[r2SCAN+rVV10] NbMoTi4Si2C8 in Pm, monoclinic: density of states within about 0.4 eV of the Fermi level = 0.335 states/eV per atom
[HSE06] BeZn3S4 in P-43m, cubic: energy of formation = -0.98 eV per atom
[PBEsol] NbPt3 in Pm-3m, cubic, +1.5% uniaxial strain along [001]: volume = 15.5 Å³ per atom [experiment: unstrained NbPt3 (P21/m): volume 15.35 Å³/atom (diffraction)]
[HSE06] BaEuAg2Cu2Ge4 in C222, orthorhombic, +2% uniaxial strain along [001], other dimensions held (remark: doubtful): density of states within about 0.2 eV of the Fermi level = 0.308 states/eV per atom
[HSE06] CsKGa2Pb2 in P4mm, tetragonal (remark: doubtful: it includes the strain energy of another functional's geometry): energy of formation = -0.16 eV per atom
[r2SCAN] MnFe2PdNi2 in Pmmm, orthorhombic, at 1.5 GPa: theoretical band gap = 0.00 eV
[r2SCAN] EuLi4P3 in P4/mmm, tetragonal: transverse speed of sound in a polycrystal = 3.423 km/s, elastic Debye temperature = 435.0 K
[LDA] Ti2Co8Zn3InGa2 in I4/mmm, tetragonal: theoretical band gap = 0.00 eV